DFT results

NaFeF3 [Cmcm], +2% uniaxial strain along [010], other dimensions held / DFT-LDA / N(E) within ~0.2 eV of E_F: 0.728 states/eV per atom / spin polarisation near the Fermi level: -100 % / highest spin magnetic moment among all atomic sites: 3.598 Bohr magnetons / energy relative to the unstrained structure: 1.557 meV atom⁻¹ / axial stress under uniaxial loading (tensile positive): 2.259 GPa; vs experiment: unstrained NaFeF3 (Pnma): ordered moment 4.242 μB (for Fe, powder neutron diffraction)
Ti5Ga2N3 [R-3m], pressure: 6 GPa / DFT (PBEsol) / N(E) within ~0.2 eV of E_F: 0.496 states/eV per atom
TaMo7 [P4/mmm], -2.4% uniaxial deformation along [110] / DFT (PBEsol) (remark: doubtful) / N(E) within ~0.2 eV of E_F: 0.508 states/eV per atom
Mo3Ru3Ga2 [R3m], (0001)-plane biaxial strain: +1% / DFT (PBEsol) / N(E) within ~0.2 eV of E_F: 0.496 states/eV per atom / energy relative to the unstrained structure: 3.522 meV atom⁻¹ / average in-plane stress (tensile positive): 3.937 GPa
In6GaBi [P4/mmm], under biaxial strain of +3% in the (100) plane, other dimensions fixed / optPBE-vdW / N(E) within ~0.2 eV of E_F: 0.482 states/eV per atom
TaNbWMo [F-43m] / MS2 / N(E) within ~0.2 eV of E_F: 0.617 states/eV per atom / average v_F: 7.643 10⁵ m/s
RhPdAs [P4/nmm], +1.6% axial strain along [100] at fixed cross-section / TASK / N(E) within ~0.2 eV of E_F: 0.141 states/eV per atom
Ta2Co2Ag [P4/mbm] / DFT (PBEsol) / N(E) within ~0.2 eV of E_F: 0.795 states/eV per atom / Voigt–Reuss–Hill shear modulus: 81.17 GPa / Hill-averaged Young's modulus: 216.2 GPa / elastic stiffness coefficient c11: 287.6 GPa / elastic stiffness coefficient c12: 165.9 GPa / elastic stiffness coefficient c13: 176.0 GPa
Mo4GaGeC2 [P-6m2], -4.5% uniaxial strain along [0001] / r2SCAN meta-GGA / N(E) within ~0.2 eV of E_F: 0.492 states/eV per atom / energy relative to the unstrained structure: 14.51 meV atom⁻¹ / axial stress under uniaxial loading (tensile positive): -7.139 GPa
Cd2Fe3Ge [R-3m] / MS0 / N(E) within ~0.2 eV of E_F: 0.585 states/eV per atom / spin polarisation near the Fermi level: -33.60 % / highest spin magnetic moment among all atomic sites: 2.304 Bohr magnetons
gray As [R-3m], +3% uniaxial strain along [11-20] / r²SCAN+D3(BJ) (remark: doubtful: the k-mesh, or the interpolation on it, may be too coarse) / N(E) within ~0.2 eV of E_F: 0.071 states/eV per atom
FeCoPd6 [P4/mmm], -2.25% biaxial strain in the (001) plane / PBEsol+SOC / N(E) within ~0.2 eV of E_F: 1.272 states/eV per atom / highest spin magnetic moment among all atomic sites: 3.175 Bohr magnetons / maximum absolute m_orb over all atomic sites: 0.142 Bohr magnetons
Ta5WMo4 [P4/mmm] / AM05 / N(E) within ~0.2 eV of E_F: 0.731 states/eV per atom
Cu3Ag2Sn [Amm2] / DFT (PBEsol) / N(E) within ~0.2 eV of E_F: 0.294 states/eV per atom
Mn3FeV2Al2 [Fmmm] / r2SCAN meta-GGA (remark: doubtful) / N(E) within ~0.2 eV of E_F: 0.595 states/eV per atom / spin polarisation near the Fermi level: -12.02 % / highest spin magnetic moment among all atomic sites: 3.279 Bohr magnetons
Sc2SiSe [R-3m], +1.5% uniaxial deformation along [11-20] / MS-PBEl / N(E) within ~0.2 eV of E_F: 0.190 states/eV per atom / average v_F: 5.418 10⁵ m/s
CoGeSi [P63/mmc] / optB88-vdW / N(E) within ~0.2 eV of E_F: 0.581 states/eV per atom
Hf2V3Co [R-3m] / r2SCAN meta-GGA / N(E) within ~0.2 eV of E_F: 0.644 states/eV per atom
TaWMoS6 [Cm], (001)-plane biaxial strain: +2% / mBEEF / N(E) within ~0.2 eV of E_F: 0.293 states/eV per atom
ScIr2Al [Fm-3m], fixed ScIr2Cd cell / DFT (PBEsol) / N(E) within ~0.2 eV of E_F: 0.109 states/eV per atom / Voigt–Reuss–Hill shear modulus: 83.23 GPa / Hill-averaged Young's modulus: 207.7 GPa / elastic stiffness coefficient c11: 243.8 GPa / elastic stiffness coefficient c12: 83.57 GPa / elastic stiffness coefficient c44: 85.38 GPa
InPSTe2 [Imm2] / OFR2 (remark: doubtful) / N(E) within ~0.2 eV of E_F: 0.331 states/eV per atom
Ti5Ir4Al [P4/mmm] / DFT-LDA / N(E) within ~0.2 eV of E_F: 1.081 states/eV per atom / elastic stiffness coefficient c11: 148.9 GPa / elastic stiffness coefficient c12: 312.0 GPa / elastic stiffness coefficient c13: 178.8 GPa / elastic stiffness coefficient c33: 302.7 GPa / elastic stiffness coefficient c44: 82.77 GPa
Zr6CAs [R-3] / r²SCAN+SOC / N(E) within ~0.2 eV of E_F: 0.508 states/eV per atom
PbSn2Cd2Te5 [I4mm], fixed PbSn2Zn2Te5 cell / r2SCAN meta-GGA / N(E) within ~0.2 eV of E_F: 0.111 states/eV per atom